| Compound | Space group | System | experimental value | Functional | Remark | Result |
|---|---|---|---|---|---|---|
| LaZn4 | Cmcm | - | a = 6.34, b = 10.312, c = 6.122 Å (296 K, diffraction, on the paper's own axes) | DFT (r2SCAN) | - | a-axis lattice constant 6.300 Å; b lattice parameter 10.22 Å; lattice parameter c 6.006 Å; D_calc 6.877 g/cm³; mean nearest-neighbour (NN) spacing 2.656 Å; smallest interatomic separation 2.487 Å |
| MgSc2Pd4Sn | #166 | - | - | DFT (r2SCAN) | - | a-axis lattice constant 4.583 Å; lattice parameter c 22.62 Å |
| germanium | #164 | Rh_Ge center, substituted fraction x = 1/36 | - | DFT (r2SCAN) | - | a-axis lattice constant 3.998 Å; lattice parameter c 6.567 Å; mean dopant–neighbour distance over the 4 closest atoms 2.371 Å |
| CaTa2Ru3 | #123 | - | - | DFT (r2SCAN) | - | a-axis lattice constant 3.179 Å; lattice parameter c 10.19 Å; D_calc 11.37 g/cm³; mean nearest-neighbour (NN) spacing 2.723 Å; average distance between Ta and its 8 nearest neighbours 2.702 Å |
| Y2ScCu3 | #123 | - | - | DFT (r2SCAN) | - | a-axis lattice constant 3.394 Å; lattice parameter c 10.14 Å |
| monoclinic cobalt monogermanide | - | - | a = 11.65, b = 3.807, c = 4.945 Å (on the paper's own axes), density = 8.24 g/cm³ (Ni3Sn4 type, pycnometric) | DFT (r2SCAN) | - | a-axis lattice constant 11.60 Å; b lattice parameter 3.711 Å; lattice parameter c 4.876 Å; D_calc 8.435 g/cm³; mean nearest-neighbour (NN) spacing 2.371 Å; cell angle beta (conventional cell) 99.27 degrees |
| Au5Cu3 | #123 | Ag_Cu center (site 1 of 2), 8.33% Ag substitution | - | DFT (r2SCAN) | doubtful: the k-mesh, or the interpolation on it, may be too coarse | a-axis lattice constant 2.912 Å; lattice parameter c 14.62 Å |
| Al3PAsSb | #20 | - | - | DFT (r2SCAN) | - | a-axis lattice constant 5.785 Å; b lattice parameter 17.24 Å; lattice parameter c 5.773 Å; D_calc 3.560 g/cm³; mean nearest-neighbour (NN) spacing 2.445 Å; smallest interatomic separation 2.389 Å |
| B1 yttrium nitride | - | Pt_Y center, substituted fraction x = 1/16 | - | DFT (r2SCAN) | - | a-axis lattice constant 4.865 Å; mean dopant–neighbour distance over the 6 closest atoms 2.469 Å; lattice volume change on a per-atom basis -1.853 % |
| PtAg3 | #187 | Mg_Ag center (next to 12 Ag), 16.7% Mg substitution | - | DFT (r2SCAN) | - | a-axis lattice constant 2.859 Å; lattice parameter c 9.418 Å; mean dopant–neighbour distance over the 12 closest atoms 2.854 Å; lattice volume change on a per-atom basis 0.564 % |
| Mo2GaC MAX phase | #194 | Cr_Ga center, substituted fraction x = 1/8 | - | DFT (r2SCAN) | - | a-axis lattice constant 3.039 Å; lattice parameter c 13.26 Å; mean dopant–neighbour distance over the 12 closest atoms 2.929 Å; lattice volume change on a per-atom basis -0.108 % |
| CaAg2Ga2 | #139 | Sn_Ga center, substituted fraction x = 1/18 | - | DFT (r2SCAN) | - | a-axis lattice constant 4.426 Å; lattice parameter c 10.58 Å; mean dopant–neighbour distance over the 5 closest atoms 2.739 Å; lattice volume change on a per-atom basis 1.121 % |
| CdZn2Se3 | #156 | Al_Cd center, substituted fraction x = 1/4 | - | DFT (PBEsol) | - | a-axis lattice constant 4.080 Å; lattice parameter c 10.08 Å; mean dopant–neighbour distance over the 4 closest atoms 2.430 Å; lattice volume change on a per-atom basis -0.183 % |
| BaIrAlO6 | #149 | - | - | DFT (r2SCAN) | - | a-axis lattice constant 5.094 Å; lattice parameter c 5.683 Å |
| NbCrGaC | #186 | - | - | DFT (r2SCAN) | - | a-axis lattice constant 3.028 Å; lattice parameter c 12.84 Å |
| Rb6HgS4 | #186 | N_S center (8-fold site), substituted fraction x = 1/16 | - | DFT (r2SCAN) | - | a-axis lattice constant 10.31 Å; lattice parameter c 8.031 Å; average nearest-neighbor distance at the doped site 2.208 Å; lattice volume change on a per-atom basis -1.459 % |
| Si2SSe3 | #8 | Cl_Se center (site 3 of 3), substituted fraction x = 1/18 | - | HSE06+D3 | - | a-axis lattice constant 11.88 Å; b lattice parameter 5.780 Å; lattice parameter c 5.772 Å; mean dopant–neighbour distance over the 2 closest atoms 2.365 Å; lattice volume change on a per-atom basis -0.283 % |
| MoAg3S4 | #42 | - | - | DFT (PBEsol) | - | a-axis lattice constant 8.015 Å; b lattice parameter 8.024 Å; lattice parameter c 10.86 Å; D_calc 5.211 g/cm³; mean nearest-neighbour (NN) spacing 2.331 Å; average distance between Mo and its 4 nearest neighbours 2.236 Å |
| AgNi2VS4 | #111 | Cd_V center, substituted fraction x = 1/4 | - | DFT (r2SCAN) | - | a-axis lattice constant 5.373 Å; lattice parameter c 5.799 Å; mean dopant–neighbour distance over the 4 closest atoms 2.493 Å; lattice volume change on a per-atom basis 1.220 % |
| BaZnSe2 | P42/m | Ga substituting for Zn, 1 in 8 | - | hybrid DFT (HSE06) | - | a-axis lattice constant 7.327 Å; lattice parameter c 5.374 Å; mean dopant–neighbour distance over the 6 closest atoms 2.641 Å; lattice volume change on a per-atom basis 0.801 % |
| Hf2ZrN2 | #160 | - | - | DFT (r2SCAN) | - | a-axis lattice constant 3.218 Å; lattice parameter c 23.45 Å |
| In12Ga12PN19As4 | #156 | - | - | DFT (r2SCAN) | - | a-axis lattice constant 7.010 Å; lattice parameter c 17.52 Å |
| Ca2AuAg | #225 | - | - | DFT (r2SCAN) | - | a-axis lattice constant 7.274 Å |
| TiCoSi | P4/nmm | - | - | DFT (r2SCAN) | - | a-axis lattice constant 3.602 Å; lattice parameter c 6.071 Å |